Calculated properties

| crystal | symmetry | system | theory | mean atomic volume [A^3/atom] | experimental value |
|---|---|---|---|---|---|
| tetragonal TiNiSi2 | P4/mmm | +0.75% (110) biaxial strain | GGA-PBEsol | 12.5 | - |
| α-MoSi2 | I4/mmm | - | LDA | 13.1 | volume = 13.42 Å³/atom (diffraction) |
| orthorhombic OsSeTe | Pmn21 | - | PET-MAD-S 1.6 (machine-learned potential) | 21.0 | - |
| rhombohedral Cs2GeCl3I3 | R3m | - | GGA-PBE | 41.4 | - |
| trigonal ordered Zn0.5Hg0.5Se0.5Te0.5 | P3m1 | - | MACE-MPA-0 (machine-learned potential) | 30.3 | - |
| orthorhombic BaPbHf2O6 | Amm2 | - | GGA-PBEsol | 14.2 | - |
| monoclinic BaN2 | C2/c | ε_[100] = -1.2%, uniaxial | PET-OMat-S (machine-learned potential) | 19.3 | unstrained BaN2 (C2/c): volume = 18.39 Å³/atom (295 K, diffraction) |
| rhombohedral InSc3O6 | R-3 | - | GGA-PBE | 12.2 | - |